Simulation summary

Ge2BiSbS5 (R3m) by DFT-LDA (remark: without LO-TO splitting) → highest zone-center phonon 293 cm-1
Re$_{2}$MoO$_{9}$ (Cmmm, #65) by PET-OMAD-S (machine-learned potential) (remark: without LO-TO splitting) → highest zone-center phonon 857 cm-1
stannous selenide, isolated sheet by PET-OMat-S (machine-learned potential) (remark: without LO-TO splitting) → highest zone-center phonon 194 cm-1
ZnSnO3 (C2/m) by rigid-ion Morse (force field) (remark: without LO-TO splitting) → highest zone-center phonon 786 cm-1
C15 NaPt$_{2}$ by CHGNet 0.3.0 (machine-learned potential) (remark: without LO-TO splitting) → highest zone-center phonon 173 cm-1
RbAgBr$_{2}$ (P$\bar{3}$m1, #164) by GGA-PBEsol (remark: without LO-TO splitting) → highest zone-center phonon 122 cm-1
cubic Laves phase yttrium dialuminide by GGA-PBE (remark: without LO-TO splitting) → highest zone-center phonon 382 cm-1
WC-type NbN (P-6m2), on the lattice of WN by GGA-PBEsol (remark: without LO-TO splitting) → highest zone-center phonon 585 cm-1
tetragonal silicon(IV) sulfide by DFT-LDA (remark: without LO-TO splitting) → highest zone-center phonon 545 cm-1 [experimental value: SiS2 (bulk chain structure of edge-sharing tetrahedra, Ibam): highest zone-centre phonon 630 cm⁻¹ (Raman)]
tetragonal PdO (P42/mmc) by GGA-PBEsol (remark: without LO-TO splitting) → highest zone-center phonon 592 cm-1 [experimental value: highest zone-centre phonon 651 cm⁻¹ (B1g, highest of Raman-active modes only, Raman scattering)]
MgZnPI (P3m1, #156) by SevenNet-0 (machine-learned potential) (remark: without LO-TO splitting) → highest zone-center phonon 342 cm-1
LiAgIn$_{2}$S$_{4}$ (I$\bar{4}$, #82) by GGA-PBEsol (remark: without LO-TO splitting) → highest zone-center phonon 361 cm-1
NbReS$_{4}$, isolated sheet, +4.8% in-plane biaxial strain by GGA-PBE (remark: without LO-TO splitting) → highest zone-center phonon 409 cm-1
Pb2HfTiO6 (Pmm2) by SevenNet-0 (machine-learned potential) (remark: without LO-TO splitting) → highest zone-center phonon 686 cm-1
AlB$_{3}$N$_{2}$As$_{2}$ (R3m, #160) by PET-OMat-S (machine-learned potential) (remark: without LO-TO splitting) → highest zone-center phonon 1017 cm-1
MgHgZnTe$_{3}$ (P3m1, #156) by MACE-MPA-0 (machine-learned potential) (remark: without LO-TO splitting) → highest zone-center phonon 246 cm-1